First-principles data

In substituting for Zr in cubic BaZrO3 (Pm-3m) (1 in 8) was studied in optB88-vdW, where its computed electronic gap between occupied and empty levels equals 0.000 eV. Within GGA-PBE, Sr substituting for Ba in cubic BaF2 (Fm-3m) (1 in 8) is found to have an energy of substitution of -0.02 eV. Within GGA-PBEsol, a neutral vacancy on the P sublattice (VP) (site 1 of 3) in orthorhombic Ga6P5As (Pmm2, orthorhombic) (24-atom cell) (remark: doubtful) is found to have a total spin moment ms of the cell of 0.433 μB and a maximum local spin moment of 0.044 μB. N substituting for C (site 1 of 2) in Ta6AlSiC4 (P-6m2) (1 in 16) was studied in GGA-PBEsol, where its energy of substitution equals -0.66 eV. A (11-20)-oriented surface of rhombohedral NiAl6 (R-3m, rhombohedral) (5.6 Å film) was studied in GGA-PBEsol, where its density of states N(E) averaged over approximately EF ± 0.2 eV equals 0.412 states/eV per atom. Within GGA-PBEsol, Ga2AlSbAs2 (C2) is found to have a mean bond length at the Sb site for 4-fold coordination of 2.618 Å. Within GGA-PBE, rhombohedral Zr2Rh2BiSb (R3m, rhombohedral) is found to have an atomic volume of 21.7 Å3/atom. A neutral vacancy on the In sublattice (VIn) in trigonal InAl3N4 (P3m1, trigonal) (32-atom cell) was studied in HSE06+D4, where its computed electronic gap between occupied and empty levels equals 0.342 eV and its maximum local spin moment equals 0.604 μB. A neutral Te vacancy (site 1 of 3) in Ge5S2Te3 (Cm) (30-atom cell, from the pure elements) was studied in PET-OMat-S (machine-learned potential), where its defect formation enthalpy ΔHf equals 1.97 eV. Within DFT-LDA, a neutral vacancy on the Si sublattice (VSi) in rhombohedral Sn2SiC (R3m, rhombohedral) (28-atom cell) is found to have a mean outward displacement of first-shell atoms from the defect site of -0.105 Å and a maximum host-atom displacement Δr_max of 0.472 Å. Within r²SCAN, monoclinic TaV3O8 (C2/m, monoclinic) is found to have a density of states N(E) averaged over approximately EF ± 0.4 eV of 0.372 states/eV per atom, a DOS spin polarization near EF of 99.98 % and a maximum local spin moment of 1.394 μB. Within PET-OMat-S (machine-learned potential), a neutral Pd antisite on the S site (PdS) (site 1 of 6) in a sheet of PdTaNbS6 (27-atom cell, from the pure elements) is found to have a defect formation enthalpy ΔHf of 1.92 eV. Ga on the Si site (GaSi) (site 2 of 5) in monoclinic Ti8Si7Ge (C2/m, monoclinic) (1 in 14) was studied in GGA-PBEsol, where its energy of substitution equals 0.24 eV. Within RPBE, a (11-20)-oriented surface of AlB2-type ZrB2 (7.8 Å film) (remark: doubtful: it includes the strain energy of another functional's geometry) is found to have a specific surface energy of 3.35 J/m^2. Within PET-MAD-S 1.6 (machine-learned potential), a (100)-oriented surface of monoclinic WMo (C2/m, monoclinic) (4.4 Å film) is found to have a specific surface energy of 3.16 J/m^2. Ti2GaAl (Pmmm) was studied in PET-OMAD-S (machine-learned potential), where its lowest ω_opt(Γ) (< 0 if imaginary) equals 144.3 cm⁻¹. A neutral Ge vacancy (site 2 of 3) in Si5C2Ge3 (Cm) (30-atom cell, from the pure elements) was studied in r2SCAN+SOC (remark: doubtful: it includes the strain energy of another functional's geometry), where its defect formation enthalpy ΔHf equals 2.16 eV. A (10-10)-oriented surface of rhombohedral MgPdO2 (R-3m, rhombohedral) (3.5 Å film) was studied in r²SCAN, where its computed VBM–CBM gap equals 0.00 eV. Within GGA-PBE, a neutral Cr antisite on the Nb site (CrNb) (site 2 of 2) in hexagonal CrNb3S6 (P6322, hexagonal) (40-atom cell) is found to have a density of states N(E) averaged over approximately EF ± 0.4 eV of 0.234 states/eV per atom, a DOS spin polarization near EF of 73.60 %, a total spin moment ms of the cell of 13.07 μB and a maximum local spin moment of 3.241 μB. Within PET-OMAD-S (machine-learned potential), tetragonal AgCu (P4/nmm, tetragonal) is found to have an atomic volume of 14.0 Å3/atom. Within DFT-LDA, Ga on the Si site (GaSi) in monoclinic ZnSiPAs (Cc, monoclinic) (1 in 8) is found to have an energy of substitution of 0.39 eV. A (110)-oriented surface of α-WSi2 (11.4 Å film) was studied in GGA-PBEsol, where its work function Φ equals 4.38 eV. In the lab, WSi2 (I4/mmm) shows a work function of 4.7 eV (approximate mid-value of reported values). Within WC, a (100)-oriented surface of tetragonal MnSnGe (P4/nmm, tetragonal) (8.6 Å film) (remark: not the ground state; doubtful: it includes the strain energy of another functional's geometry) is found to have a specific surface energy of 0.88 J/m^2. A neutral vacancy on the W sublattice (VW) in hexagonal TaWSe4 (P-6m2, hexagonal) (24-atom cell, from the pure elements) was studied in PET-OMAD-S (machine-learned potential) (remark: doubtful: it includes the strain energy of another functional's geometry), where its defect formation enthalpy ΔHf equals 4.57 eV. cubic KB3H3 (Fm-3m, cubic) was studied in PET-OMat-S (machine-learned potential), where its atomic volume equals 12.8 Å3/atom. In the lab, it shows a volume of 12.33 Å³/atom (diffraction). Mo3Ni2 (C2/m) was studied in PET-OMat-S (machine-learned potential), where its bulk elastic modulus equals 231 GPa. A (11-20)-oriented surface of hexagonal NbCu (P63/mmc, hexagonal) (4.0 Å film) was studied in GGA-PBEsol, where its specific surface energy equals 1.57 J/m^2. Within rSCAN, a sheet of 2H-WTe2 (P63/mmc) (2 layers) is found to have a computed Eg (direct) of 1.168 eV. The (11-20) surface of Rb2LiFeF6 (P-3m1) (6.1 Å film) was studied in GGA-PBE, where its ⟨dNN⟩ equals 2.085 Å, its slab thickness between the outermost nuclei equals 5.237 Å and its shortest nearest-neighbor distance equals 1.852 Å. A (001)-oriented surface of B33 ZrNi (12.2 Å film) was studied in GGA-PBE, where its density of states N(E) averaged over approximately EF ± 0.2 eV equals 0.864 states/eV per atom. A neutral B vacancy in TiB (Pnma) (32-atom cell) was studied in r²SCAN, where its maximum host-atom displacement Δr_max equals 0.181 Å. I on the Se site (ISe) (site 5 of 7) in trigonal Ta2W2Se7Te (P3m1, trigonal) (1 in 21) was studied in PBE+D3(BJ), where its lattice constant a equals 3.388 Å, its lattice parameter c equals 25.54 Å, its average nearest-neighbor distance at the 3-coordinate dopant site equals 2.769 Å and its lattice volume change on a per-atom basis equals 0.286 %.